First-principles data

La2InGe2 in P4/mbm, Ga substituting for In, 1 in 6; DFT-r2SCAN; electronic DOS in a window of about ±0.4 eV centered on the Fermi energy 0.435 states/eV per atom
AgCNS in C2/c; DFT-HSE06; calculated width of the largest electronic gap close to E_F 3.518 eV; calculated E_LUMO − E_HOMO 3.518 eV; vs experiment: AgCNS (C2/c): band gap = 3.4 eV (powder, nanostructure, diffuse reflectance)
ordered ZrI0.5Br2.5 in Amm2, no. 38, neutral Br vacancy defect (site 2 of 3), 32-atom supercell, elemental reference states; r²SCAN+D3(BJ)+SOC (remark: doubtful: it includes the strain energy of another functional's geometry); formation enthalpy 4.2 eV
InAl4Te7 in Pmn2_1, no. 31, In-site Ga, 1 out of 4; DFT-HSE06; calculated width of the largest electronic gap close to E_F 1.544 eV; calculated E_LUMO − E_HOMO 0.000 eV
YNi6Ge6(10-11) slab in P6/mmm, no. 191, t_film = 11.5 Å; DFT-HSE06 (remark: doubtful: it includes the strain energy of another functional's geometry); specific surface energy 1.3 J/m²
In3GaSe2S2 in P3m1, neutral In vacancy (site 2 of 6), 48-atom cell; r²SCAN+D3(BJ) (remark: doubtful: the moment doesn't fit the electron count, so bands are partly filled on this k-mesh); total magnetization of the cell 0.783 μ_B; largest atomic spin magnetic moment 0.172 μ_B
Sr4Ag3AuBi4 in P-43m, no. 215; AM05; polycrystalline shear modulus in the Voigt-Reuss-Hill approximation 20.62 GPa; Hill-averaged Young's modulus 53.51 GPa; maximum phonon frequency at Γ (simulation cell) 140.0 cm⁻¹; mixing enthalpy with respect to F-43m SrAuBi and F-43m SrAgBi 1.600 meV per atom; Hill-averaged Poisson ratio 0.297; v_L (polycrystal) 3.011 km/s
Nb2Al3 in C2/m, no. 12; DFT-r2SCAN; unit cell dimension a 9.431 angstrom; unit-cell edge length b 3.662 angstrom; lattice parameter c 6.483 angstrom; density 5.360 g/cm³; avg. NN distance r_NN 2.722 angstrom; conventional unit cell angle β 132.4 deg
CaTlTeI, I-site S in a sheet, 1 out of 9; DFT-HSE06 (remark: doubtful); E_vac − E_VBM 6.4 eV
α-YAl3, Al-site Ga, 1 out of 18; rev-vdW-DF2 (remark: doubtful: it includes the strain energy of another functional's geometry); substitution energy -0.1 eV
chalcopyrite-type CuPN2, P-site Sb, 1 out of 10; DFT-HSE06; calculated width of the largest electronic gap close to E_F 2.911 eV; calculated E_LUMO − E_HOMO 2.911 eV
Co4InO8 in F-43m; DFT-PBEsol (remark: without LO-TO splitting); top zone-centre optical mode 737 cm⁻¹
ThSi2-type YSi2 in I4_1/amd, no. 141, Si-site Re, 1 out of 20; DFT-HSE06; electronic DOS in a window of about ±0.4 eV centered on the Fermi energy 0.365 states/eV per atom
MoAl5 in R-3c, As substituting for Al (next to 9 Al and 3 Mo), 1 in 40; OFR2; electronic DOS in a window of about ±0.4 eV centered on the Fermi energy 0.290 states/eV per atom
In3Ga3PAs5 in Cm, Si substituting for Ga (site 2 of 3), 1 in 9; DFT-HSE06 (remark: doubtful); substitution energy 1.7 eV
V3Al in Pm-3n, no. 223; PBEsol+DMFT; maximum dynamically screened moment of a d shell in the paramagnetic state 0.453 μ_B; largest instantaneous d-electron local moment 1.934 μ_B
Hg2ZnO3 in Cmc21, (100) surface, 10.5 Å film; DFT-HSE06; electron affinity (EA) 4.5 eV
Hf2RuRh in P4/mmm; vdW-DF3-opt2; ΔH_f -0.8 eV atom⁻¹
ScZr4Cu in P4/mmm, no. 123; DFT-r2SCAN; electronic DOS in a window of about ±0.2 eV centered on the Fermi energy 1.155 states/eV per atom
Y6PtTe3S2 in C2/m, no. 12, S-site Cl, 1 out of 8; DFT-r2SCAN; substitution energy 1.4 eV
ZrCuSn(11-20) slab in P6_3mc, no. 186, t_film = 4.4 Å; DFT-PBEsol; electronic DOS in a window of about ±0.2 eV centered on the Fermi energy 0.861 states/eV per atom
LaFe2Si in R3m; DFT-PBEsol; B_0 110 GPa
Al5GaP4As2 in Cm, no. 8; MACE-MPA-0 (machine-learned potential); polycrystalline shear modulus in the Voigt-Reuss-Hill approximation 41.49 GPa; Hill-averaged Young's modulus 108.0 GPa; maximum phonon frequency at Γ (simulation cell) 416.7 cm⁻¹; Hill-averaged Poisson ratio 0.301; empirical-model Hv 6.264 GPa; v_L (polycrystal) 6.888 km/s
SrCuPtGe2 in I-4m2, no. 119, Ge-site Si, 1 out of 10; DFT-HSE06; substitution energy -0.2 eV